Within DFT-r2SCAN, Na₃IrH₆ in P2₁/c, #14 is found to have a calculated Eg of 3.64 eV.
LiBaP in P6₃/mmc, #194 was studied in DFT-HSE06, where its calculated Eg equals 1.69 eV.
stannite Cu2HgGeS4 in I-42m was studied in DFT-HSE06, where its calculated Eg equals 1.18 eV. Experiment gives Cu2HgGeS4 (high-temperature orthorhombic, Pmn21) a band gap of 1.6 eV.
Within DFT-PBEsol, MgRh₂Sn in Fm3̄m, #225 is found to have a calculated Eg of 0.00 eV.
Within DFT-HSE06, PbHg₂Br₃Cl₃ in R3, #146 is found to have a calculated Eg of 2.16 eV.
Within an optimally tuned hybrid with spin-orbit coupling, InS in Pbca is found to have a calculated Eg of 2.46 eV. Measurements on InS (Pnnm) find a band gap of 1.9 eV (single crystal, 300 K, optical measurements).
SrThO₂Te in Cmcm, #63 was studied in DFT-HSE06, where its calculated Eg equals 2.74 eV.
Within DFT-HSE06, CsGeIBr₂ in P3₁, #144 is found to have a calculated Eg of 1.56 eV.
Within DFT-PBEsol, YMgPd₂ in Fm3̄m, #225 is found to have a calculated Eg of 0.00 eV.
WTe₂I in Pmmn, #59 was studied in r2SCAN+rVV10, where its calculated Eg equals 0.00 eV.
Within r2SCAN+rVV10, LiLaIn2I6 in R3 is found to have a calculated Eg of 2.84 eV.
Within DFT-r2SCAN, Ca2Pd3 in Immm is found to have a calculated Eg of 0.00 eV.